DFT results

WMo2S6 (space group Cm), +3% biaxial strain in the (001) plane, other dimensions held
functional: PBE+rVV10L
calculated smallest direct gap: 0.503 eV

In<sub>4</sub>GaAlAs<sub>6</sub> (space group Cm)
functional: PET-MAD-S 1.6 (machine-learned potential)
energy of formation: -0.4 eV/atom

cobalt ferrite (space group Fd-3m), +1% biaxial strain in the (001) plane
functional: LAK
remark: doubtful
volume: 11 Å³/atom

tin(IV) oxide (space group P6<sub>2</sub>22)
functional: HSE06 hybrid DFT
calculated smallest direct gap: 3.794 eV
experiment: SnO2 (tetragonal, P42/mnm): band gap 3.6 eV

BaZnCO3F2 (space group P63/m), -3% biaxial strain in the (10-10) plane
functional: DFT (PBEsol)
energy relative to the unstrained cell: 8.872 meV/atom
mean in-plane stress, positive in tension: -3.677 GPa

SnGe5N8 (space group I-4)
functional: DFT (PBE)
calculated band gap: 1.0 eV

La<sub>5</sub>Co<sub>3</sub>Al<sub>2</sub> (space group I2<sub>1</sub>3)
functional: DFT (PBE)
net moment: 0.0 μB/atom

carbon (space group Fd-3m)
functional: DFT (PBE)
volume: 6 Å³/atom
experiment: volume 5.67 Å³/atom (323 K, diffraction)

ZrS3 (space group P21/m), +2% biaxial strain in the (001) plane
functional: MACE-MPA-0+D3(BJ) (machine-learned potential)
energy relative to the unstrained cell: 6.765 meV/atom
mean in-plane stress, positive in tension: 2.542 GPa

Tl2CuInCl6 (space group P-3m1)
functional: DFT (PBE)
lattice constant a: 7.225 Å
lattice constant c: 6.267 Å
density: 4.688 g/cm³
mean distance to the nearest neighbour: 2.700 Å

SnZnO2 (space group P4mm), at 3 GPa
functional: DFT-LDA
mean electron mass: 0.41 m_e

Au<sub>5</sub>Ag<sub>3</sub>Sn<sub>8</sub> (space group P-3m1)
functional: DFT (PBEsol)
density: 10.45 g/cm³
mean distance to the nearest neighbour: 2.794 Å
lattice constant a: 4.325 Å
lattice constant c: 22.16 Å
mean distance from the Ag site to its 8 nearest neighbours: 2.857 Å

CrMoN<sub>2</sub> (space group Pmm2), -1% biaxial strain in the (001) plane
functional: PET-OMat-S (machine-learned potential)
energy relative to the unstrained cell: 3.875 meV/atom
mean in-plane stress, positive in tension: -6.742 GPa

TaWSe4, sheet
functional: PET-MAD-S 1.6 (machine-learned potential)
energy of formation: -0.8 eV/atom

NaLi<sub>3</sub>Se<sub>2</sub> (space group Cmme)
functional: PET-OMat-S (machine-learned potential)
volume: 29 Å³/atom

rock salt lanthanum monoarsenide, -1.5% biaxial strain in the (110) plane
functional: DFT-LDA
remark: doubtful
density of states within about 0.2 eV of the Fermi level: 0.108 states/eV per atom